ZnBi (Pbca, no. 61), -0.8% equibiaxial strain in (001) by PBEsol → volume per atom 26.1 Å^3/atom [observed: unstrained ZnBi (P63mc): volume 33.44 Å³/atom (diffraction)]
B20 CoSi (P213), +1.5% biaxial strain in the (111) plane by PET-MAD-S 1.6 (machine-learned potential) → strain energy per atom 6.146 meV per atom, average in-plane normal stress (+ tensile, − compressive) 6.062 GPa
Na6NBi (P-6m2) by PBE0 → calculated bandgap 0.49 eV
BiGaS3, ultrathin sheet by PET-OMat-S (machine-learned potential) → E_f -0.39 eV/atom
FeOCl (iron oxychloride) (P2/c, no. 13) by PBE → magnetization M 0.00 μ_B/atom
GeSb2SeTe3, ultrathin sheet, -1.2% in-plane biaxial strain by PW91 (remark: doubtful) → conduction band minimum below the vacuum level 4.40 eV
LiMg7 (P-6m2), +0.5% biaxial strain in the (0001) plane by PBEsol → relative change in the (0001) interplanar spacing -0.198 %
CdCuO2 (R3m, no. 160), ε_[0001] = +0.5%, uniaxial by PBE → unit-cell edge length a 3.391 Å, cell parameter along the c axis 17.06 Å, volumetric mass density 6.098 g/cc, nearest-neighbor distance averaged over all atoms 2.037 Å, shortest Cu–X distance (X in the first shell) 1.973 Å, longest Cu bond length in the first coordination shell 2.024 Å
ordered Nb0.5Ta0.5Al5 (P312, no. 149) by vdW-DF-cx (remark: doubtful) → N(E) within ~0.4 eV of EF 0.485 states/eV per atom
Ta3VO10 (Amm2, no. 38) by PBEsol (remark: without LO-TO splitting) → highest phonon wavenumber at q = 0 (without LO–TO splitting) 1015 cm⁻¹
HgMn2O4 (C2/c) by WC (remark: doubtful) → hole effective mass mh* harmonically averaged over directions 1.496 m0
HfNb2Mo3N6 (P3m1, no. 156) by PET-OMAD-S (machine-learned potential) → volume per atom 10.4 Å^3/atom
In2AlP2As (P-3m1) by PET-MAD-S 1.6 (machine-learned potential) → lowest optical-branch frequency at the BZ center (negative for an imaginary mode) 80.57 cm⁻¹
1T-HfSe2 (P-3m1), +3% biaxial strain in the (0001) plane by PBE+D3(BJ) → lowest optical-branch frequency at the BZ center (negative for an imaginary mode) 94.98 cm⁻¹
Rb2Ca2AsSb (P4mm) by LDA (remark: without LO-TO splitting) → highest phonon wavenumber at q = 0 (without LO–TO splitting) 220 cm⁻¹
Pb4MnS2Te3 (C2/m, no. 12), +1% equibiaxial strain in (001) by PBE → maximum local spin moment 4.673 μB
La3Co2 (R-3, no. 148) by r2SCAN → N(E) within ~0.4 eV of EF 1.008 states/eV per atom
CrGeTe3 (chromium germanium telluride), ultrathin sheet, +2.4% in-plane biaxial strain by PBEsol → maximum local spin moment 3.022 μB, strain energy per atom 10.21 meV per atom, average in-plane stress (tensile positive) 1.676 N/m
ZrTi2VSi8 (Pmm2) by r2SCAN → N(E) within ~0.4 eV of EF 0.367 states/eV per atom
Zr5TaC4 (P3m1, no. 156) by PET-OMAD-S (machine-learned potential) → volume per atom 15.2 Å^3/atom
Co5Pd2 (C2/m, no. 12), +3% equibiaxial strain in (100) by PBEsol → longest Co bond length in the first coordination shell 2.895 Å, relative change in the (100) interplanar spacing -2.219 %
Ni4MnCu3 (I4/mmm, no. 139) by PBEsol → magnetization M 0.58 μ_B/atom
TiSiC2 (P63mc, no. 186) by PET-OMat-S+D3(BJ) (machine-learned potential) → polycrystalline shear modulus in the Voigt-Reuss-Hill approximation 77.20 GPa, polycrystalline Young's modulus (Hill) 203.3 GPa, second-order elastic constant C11 335.2 GPa, second-order elastic constant C12 110.0 GPa, second-order elastic constant C13 129.8 GPa, second-order elastic constant C33 262.6 GPa
ω-titanium by CHGNet 0.3.0 (machine-learned potential) → volume per atom 17.4 Å^3/atom [observed: Ti (P63/mmc): volume 17.64 Å³/atom (diffraction)]
Sc4InN5 (R-3m), +1.5% biaxial strain in the (0001) plane, other dimensions held by PBEsol → calculated bandgap 0.45 eV
HfSi5N8 (I-4, no. 82) by PET-OMat-S (machine-learned potential) (remark: doubtful: the cell is unstable against strain in DFT) → polycrystalline shear modulus in the Voigt-Reuss-Hill approximation 63.43 GPa, polycrystalline Young's modulus (Hill) 173.6 GPa, second-order elastic constant C11 268.5 GPa, second-order elastic constant C12 249.7 GPa, second-order elastic constant C13 171.3 GPa, second-order elastic constant C33 273.5 GPa
Hf8C5 (R-3m, no. 166), -2% equibiaxial strain in (0001) by SevenNet-0 (machine-learned potential) → volume per atom 14.9 Å^3/atom
CuAg2TeS3I (Cm, no. 8) by PBE → average electron effective mass 0.25 m0
ordered Sc0.5Ga0.5N (P4/mmm, no. 123), ε_[100] = -0.8%, uniaxial by r2SCAN → strain energy per atom 0.865 meV per atom, uniaxial stress (tension positive) -3.182 GPa
PbSiGe2 (Pmm2, no. 25), ε_[100] = +0.8%, uniaxial by PET-MAD-S 1.6 (machine-learned potential) → strain energy per atom 0.404 meV per atom, uniaxial stress (tension positive) 0.608 GPa
Ta2O5 (tantalum pentoxide) (Cmmm, no. 65), initial structure: P2/m by LDA → volume per atom 13.6 Å^3/atom [observed: Ta2O5 (Pmmm): volume 12.73 Å³/atom (diffraction)]
Cu3Au-type NbIr3, at 7.5 GPa by PBE → N(E) within ~0.2 eV of EF 0.388 states/eV per atom, Fermi-surface average of vF 6.138 10⁵ m/s